Ta2NbCN2(11-20) surface in P3m1, d_slab = 5.9 Å / PET-OMat-S (machine-learned potential) / surface energy γ: 2.64 J/m²
Tl4InBr5 in I4/m, (110) surface, 7.3 Å film / SCAN+rVV10 / electron affinity: 2.70 eV
Y2GeCl2, bromine dopant on a chlorine site (BrCl) in a sheet, 1 of 14 replaced / PET-MAD-S 1.6 (machine-learned potential) / substitutional energy: 0.36 eV
Sc3Pd2(110) surface in P4/mmm, d_slab = 4.6 Å / DFT-r2SCAN / E_vac − E_F: 3.23 eV
K2HOCl(010) surface in P2_1/m, d_slab = 8.3 Å / DFT-HSE06 / ionization potential: 5.90 eV
Mo2VReS8 in Imm2 / DSH / calculated band gap: 1.05 eV
auricupride (AuCu3), lutetium dopant on a gold site (LuAu), 1 of 8 replaced / DFT-r2SCAN (remark: doubtful) / substitutional energy: 0.00 eV
MoGeO2 in R-3m, (11-20) surface, 5.6 Å film / DFT-r2SCAN / average nearest-neighbor distance: 2.026 Å / slab thickness between the outermost nuclei: 4.237 Å / shortest nearest-neighbor distance: 1.967 Å
CdSnZn2Te4 in I-4, indium dopant on a cadmium site (InCd), 1 of 4 replaced / DFT-r2SCAN (remark: doubtful) / total spin moment m_s of the cell: 0.500 μ_B / highest spin magnetic moment among all atomic sites: 0.127 μ_B
TaMoSe2Te2 in P3m1, neutral molybdenum-site vacancy (VMo) (next to 3 Se and 3 Te), 36-atom cell, μ_i = μ_i(pure element) / SCAN+rVV10 (remark: doubtful: it includes the strain energy of another functional's geometry) / ΔE_f: 3.67 eV
WN in Cmcm / DFT-r2SCAN / lattice parameter a: 2.839 Å / cell parameter along the b axis: 4.916 Å / length of lattice vector c: 11.59 Å / density: 16.25 g/cm^3 / average nearest-neighbor distance: 2.164 Å / W–neighbour distance averaged over the 6 closest atoms: 2.188 Å; vs expt.: WN (phase not stated): density = 15940 kg/m³
RuCo2CuAl4 in C2/m, Ir substituting for Co, 1 in 8 / DFT-r2SCAN / lattice parameter a: 5.609 Å / cell parameter along the b axis: 5.606 Å / length of lattice vector c: 6.879 Å / ⟨d⟩ from the doped site to its 8 NNs: 2.520 Å / volume change per atom: 1.330 %
WMoC2 in Imm2, selenium dopant on a carbon site (SeC) (next to 4 Mo and 2 W), 1 of 16 replaced / HSE03 / density of electronic states g(E) within roughly 0.4 eV on either side of the Fermi level: 0.134 states/eV per atom
Ca2Zn2Bi3 in P-1 / DFT-r2SCAN (remark: doubtful: the average over energy may be far from the value at the Fermi level itself, and can even change the other way) / density of electronic states g(E) within roughly 0.4 eV on either side of the Fermi level: 0.113 states/eV per atom
La2AsSe in Pmmn, neutral lanthanum-site vacancy (VLa) (next to 2 As and 4 Se), supercell of 32 atoms / DFT-r2SCAN / density of electronic states g(E) within roughly 0.4 eV on either side of the Fermi level: 0.318 states/eV per atom
LaTiO3 in R-3c, neutral O vacancy, 30-atom cell / DFT-r2SCAN / density of electronic states g(E) within roughly 0.4 eV on either side of the Fermi level: 0.474 states/eV per atom
Co(0001) surface in R-3m, d_slab = 22.6 Å / r2SCAN+rVV10 / density of electronic states g(E) within roughly 0.2 eV on either side of the Fermi level: 0.792 states/eV per atom / spin polarization P close to the Fermi level: -67.57 % / highest spin magnetic moment among all atomic sites: 2.131 μ_B
SnGeSi2O8 in P-4, neutral antisite germanium on the silicon sublattice (GeSi), supercell of 24 atoms / DFT (LDA) / calculated maximum gap around the Fermi energy: 3.562 eV / calculated electronic gap between occupied and empty levels: 3.562 eV
Zr3Ti3GaSb2 in P-62m / DFT-PBEsol / density of electronic states g(E) within roughly 0.4 eV on either side of the Fermi level: 0.599 states/eV per atom / Voigt–Reuss–Hill shear modulus: 67.45 GPa / E_VRH: 172.0 GPa / elastic constant C11: 218.0 GPa / elastic constant C12: 82.61 GPa / elastic constant C13: 95.57 GPa
Hf2Co2In(100) surface in P4/mbm, d_slab = 10.6 Å / HSEsol / calculated band gap: 0.00 eV
SrTa2O6 in P4/mmm, niobium dopant on a tantalum site (NbTa), 1 of 8 replaced / DFT-PBEsol / calculated maximum gap around the Fermi energy: 1.998 eV / calculated electronic gap between occupied and empty levels: 1.998 eV; vs expt.: undoped SrTa2O6 (Pnma): band gap = 4.4 eV (powder, diffuse-reflection absorption spectroscopy)
MnBiO4(010) surface in Cmmm, d_slab = 10.1 Å / DFT-HSE06 (remark: doubtful: it includes the strain energy of another functional's geometry) / surface energy γ: 0.77 J/m²
M'-YTaO4 in P2/c, Ru substituting for Ta, 1 in 4 / PBEsol+SOC / total spin moment m_s of the cell: 2.98 μ_B / highest spin magnetic moment among all atomic sites: 1.851 μ_B / maximum absolute site-resolved orbital moment m_orb: 0.046 μ_B
AuCrTe2(10-10) surface in R-3m, d_slab = 5.7 Å / DFT-r2SCAN / surface energy γ: 0.51 J/m²
CsKCl2F2 in I4mm, neutral antisite potassium on the cesium sublattice (KCs), supercell of 30 atoms / HISS / calculated maximum gap around the Fermi energy: 5.355 eV / calculated electronic gap between occupied and empty levels: 5.355 eV
OsTlCl6 in R-3m / DFT (LDA) / highest spin magnetic moment among all atomic sites: 1.645 μ_B
RbKNaSb(110) surface in F-43m, d_slab = 5.8 Å / DFT-PBEsol / calculated minimum direct energy gap: 0.195 eV
Ni2Fe2Co3 in Cm / DFT-HSE06 / density of electronic states g(E) within roughly 0.4 eV on either side of the Fermi level: 0.450 states/eV per atom / spin polarization P close to the Fermi level: -52.55 % / highest spin magnetic moment among all atomic sites: 3.114 μ_B
HfCoNiZn in F-43m / MS-B86bl / density of electronic states g(E) within roughly 0.4 eV on either side of the Fermi level: 0.686 states/eV per atom
Ba6PtNi(10-10) surface in P-31c, d_slab = 13.2 Å / DFT-HSE06 (remark: doubtful: it includes the strain energy of another functional's geometry) / surface energy γ: 0.38 J/m²
TiTaW4 in Cmmm, Hf substituting for Ti, 1 in 6 / GAM / density of electronic states g(E) within roughly 0.4 eV on either side of the Fermi level: 0.765 states/eV per atom
ZrNiSi(001) surface in I4/mmm, d_slab = 19.4 Å / DFT-PBEsol / surface energy γ: 1.97 J/m²